ensemble Monte Carlo (on r2SCAN's valleys corrected by HSE06) gives OsAsP (P2/m, #10) a drift velocity of electrons in an electric field of 100 kV/cm of 0.93 10⁷ cm/s.
Boltzmann equation in the hybrid HSE06 predicts that CaVO2 (Fd-3m, #227) (temperature: 300) has an average fractional linewidth Γ/ω at T = 300 K from the HSE06 phonon BTE of 0.77 %.
r2SCAN+rVV10 predicts that the (101) inverse spinel Mg2SnO4 surface (Imma, #74) has a surface formation energy of 1.72 J m⁻².
r2SCAN+rVV10 predicts that Ba8Rh2H (C2/m) has an enthalpy of formation of -0.20 eV/atom.
HSE06 predicts that LiCuO (I4/mmm, #139) (temperature: 300) has a κL along c at 300 K (HSE06, phonon BTE) of 6.05 W/(m·K).
r2SCAN+rVV10 predicts that the (110) RhPt3Sb8 surface (P2/m, #10) has a work function of 4.96 eV.
OFR2 gives Mo2Fe3Si (R-3m, #166) an enthalpy of formation of -0.24 eV/atom.
derived from first-order quasi-harmonic phonons in HSE06 (with r2SCAN's k-mesh correction) gives wolframite-type ScTaO4 an absolute difference between the HSE06 mean linear thermal expansion coefficient from 300 to 1000 K and 5 × 10⁻⁶/K of 0.48 10⁻⁶/K.
r²SCAN gives UCo (I2_13, #199) a net spin moment of 0.00 Bohr magnetons per atom.
r2SCAN+rVV10 gives the (001) SbAsTe3 surface (P2_1/m, #11) a VBM depth below vacuum of 4.69 eV.
linear response in r2SCAN predicts that DyPt2Si (Pnma, #62) has an electron-phonon coupling constant λ of 0.49.
r²SCAN gives MgHg3S4 (P-43m, #215) an enthalpy of formation of -0.56 eV/atom.
r2SCAN+rVV10 gives La2PtO4 (I4/mmm, #139) a calculated bandgap energy of 0.00 eV.
Experiment gives As4S3 (Pnma) a volume of 26.28 Å³/atom (diffraction). HSE06+D3 gives As4S3 (Pnma, #62) a mean atomic volume of 24.3 Å³/atom.
the Bethe-Salpeter equation for an X-ray absorption spectrum (on r2SCAN's bands) gives Ba3Sc(CO3)F7 (Cmcm, #63) a Bethe–Salpeter C 1s photoabsorption cross section at the lowest-energy peak of 8.70 Mb.
DD-RSH-CAM with spin-orbit coupling gives HgCrO4 (Cmcm, #63) a calculated DD-RSH-CAM minimum direct gap minus fundamental gap of 0.00 eV.